{"compound": "GeSiO4", "space_group": "Cmmm", "system": "on the lattice of TiSiO4", "method": "GW (G₀W₀@PBE)", "calculated min. direct gap [eV]": 4.789}
{"compound": "L12 Ni3Fe", "system": "-1.2% biaxial strain parallel to (001)", "method": "GGA-PBEsol", "cell volume per atom [A^3/atom]": 10, "expt.": "unstrained Ni3Fe (Pm-3m): volume = 11.14 Å³/atom (diffraction)"}
{"compound": "LaYAl2O6", "space_group": "I-42m", "method": "GGA-PBEsol", "formation energy [eV/atom]": -3.4}
{"compound": "Ru3AuAlB7", "space_group": "Pm", "method": "WC", "D(E) averaged from about 0.4 eV below to about 0.4 eV above EF [states/eV per atom]": 0.271}
{"compound": "Cu4NF", "space_group": "P-43m", "method": "GGA-PBEsol", "lowest zone-centre optic mode frequency (negative when imaginary) [cm^-1]": -29.30}
{"compound": "In6AlP7", "space_group": "I-4m2", "system": "+1.5% biaxial strain parallel to (001)", "method": "DFT-LDA", "cell volume per atom [A^3/atom]": 24}
{"compound": "Hf2WTi2C5", "space_group": "R3m", "system": "+2.25% uniaxial strain along [1-100], other dimensions held", "method": "MACE-MPA-0 (machine-learned potential)", "energy relative to the unstrained structure [meV/atom]": 8.494, "longitudinal stress in uniaxial tension (+) or compression (−) [GPa]": 10.60}
{"compound": "InGaS2", "space_group": "R3m", "method": "PBE+D3(BJ)", "cell length a [Å]": 3.724, "lattice constant c [Å]": 23.70, "ρ [g/cm^3]": 4.353, "average nearest-neighbor distance ⟨dNN⟩ [Å]": 2.442}
{"compound": "glaserite-type K3NaSe2O8", "space_group": "P-3m1", "system": "+1.5% uniaxial strain along [1-100]", "method": "MACE-MPA-0 (machine-learned potential)", "cell volume per atom [A^3/atom]": 17, "expt.": "unstrained K3NaSe2O8 (P-3m1): volume = 16.29 Å³/atom (diffraction)"}
{"compound": "Hf2Zr3Ga", "space_group": "P-6m2", "method": "GGA-PBE", "remark": "doubtful: it includes the strain energy of another functional's geometry", "formation energy [eV/atom]": -0.1}
{"compound": "Mg4Se3Te", "space_group": "P3m1", "method": "GGA-PBEsol", "cell volume per atom [A^3/atom]": 28}
{"compound": "potassium hexafluororhodate(IV)", "space_group": "P-3m1", "method": "GGA-PBEsol", "D(E) averaged from about 0.2 eV below to about 0.2 eV above EF [states/eV per atom]": 0.786, "spin polarization P close to the Fermi level [%]": -97.68, "maximum site-projected spin moment [μB]": 0.527}
{"compound": "Ba2ZrPbO6", "space_group": "P4/mmm", "method": "GGA-PBEsol", "remark": "doubtful", "harmonic mean of the directional hole effective masses [m_e]": 1.162}
{"compound": "SbNb2AsO10", "space_group": "Pm", "system": "+1.2% biaxial strain in the (001) plane", "method": "PET-OMAD-S (machine-learned potential)", "energy relative to the unstrained structure [meV/atom]": 3.020, "average in-plane normal stress (+ tensile, − compressive) [GPa]": 3.254}
{"compound": "Ru6GaSn", "space_group": "P-6m2", "system": "constrained to the Mn6GaSn lattice", "method": "GGA-PBEsol", "D(E) averaged from about 0.2 eV below to about 0.2 eV above EF [states/eV per atom]": 1.338}
{"compound": "Ge2Sb2Se2Te3", "space_group": "Cm", "method": "r²SCAN", "remark": "doubtful: it includes the strain energy of another functional's geometry", "formation energy [eV/atom]": -0.1}
{"compound": "CePbIn2O6", "space_group": "R32", "method": "GGA-PBE", "cell volume per atom [A^3/atom]": 14}
{"compound": "Li2ScTaS4", "space_group": "P2/m", "system": "uniaxial strain ∥ [010]: -3%", "method": "GGA-PBE", "cell length a [Å]": 6.175, "lattice constant b [Å]": 3.390, "lattice constant c [Å]": 6.346, "ρ [g/cm^3]": 4.601, "average nearest-neighbor distance ⟨dNN⟩ [Å]": 2.532, "minimum first-shell coordination distance d_min of Li [Å]": 2.555}
{"compound": "Co3Ni4Si4", "space_group": "P3m1", "method": "DFT-LDA", "calculated band-gap energy [eV]": 0.0}
{"compound": "Sn3GeSi2N8", "space_group": "C2", "system": "+1.6% strain along [010], no Poisson relaxation", "method": "PET-OMAD-S (machine-learned potential)", "energy relative to the unstrained structure [meV/atom]": 2.276, "longitudinal stress in uniaxial tension (+) or compression (−) [GPa]": 3.687}
{"compound": "W2CuPt", "space_group": "Pmm2", "system": "constrained to the W2IrPt lattice", "method": "r²SCAN", "average nearest-neighbor distance ⟨dNN⟩ [Å]": 2.703, "mean Cu-site bond distance (CN = 12) [Å]": 2.768}
{"compound": "layered hexagonal scandium nitride", "method": "GGA-PBEsol", "bulk modulus B0 [GPa]": 171, "expt.": "ScN (Fm-3m): bulk modulus = 221 GPa (powder, synchrotron XRD in a diamond anvil cell to 53.9 GPa)"}
{"compound": "Ba2PCl", "space_group": "R-3m", "system": "uniaxial strain ∥ [11-20]: +1.6%", "method": "PET-OMat-S (machine-learned potential)", "energy relative to the unstrained structure [meV/atom]": 1.258, "longitudinal stress in uniaxial tension (+) or compression (−) [GPa]": 0.690}
{"compound": "Sc2InYN4", "space_group": "P2/m", "method": "GW (G₀W₀@PBE)", "calculated band-gap energy [eV]": 1.6}
{"compound": "MgZnO2", "space_group": "Cm", "system": "-1% biaxial strain parallel to (001)", "method": "GGA-PBEsol", "energy relative to the unstrained structure [meV/atom]": 1.614, "average in-plane normal stress (+ tensile, − compressive) [GPa]": -2.071}
{"compound": "CuScSn2O6", "space_group": "R3", "system": "on the lattice of CuAlSn2O6", "method": "AM05", "calculated band-gap energy [eV]": 0.2}
{"compound": "TaMoSSe3", "space_group": "P3m1", "system": "-2% biaxial strain parallel to (0001)", "method": "DFT-LDA", "D(E) averaged from about 0.2 eV below to about 0.2 eV above EF [states/eV per atom]": 0.448}
{"compound": "InAlS3", "space_group": "R32", "method": "GGA-PBEsol", "cell volume per atom [A^3/atom]": 19}
{"compound": "SrCaSn2O6", "space_group": "P4/mmm", "method": "SevenNet-l3i5 (machine-learned potential)", "lowest zone-centre optic mode frequency (negative when imaginary) [cm^-1]": -201.4}
{"compound": "SnSi7C8", "space_group": "P3m1", "system": "-3% strain along [0001], no Poisson relaxation", "method": "PBE+D3", "calculated band-gap energy [eV]": 1.1}
{"compound": "Cd2Zn2S3Se", "space_group": "P3m1", "method": "MACE-MPA-0 (machine-learned potential)", "formation energy [eV/atom]": -0.7}
{"compound": "cubic perovskite sodium tantalate", "system": "at 16 GPa", "method": "DFT-LDA", "remark": "doubtful", "harmonic mean of the directional hole effective masses [m_e]": 1.520}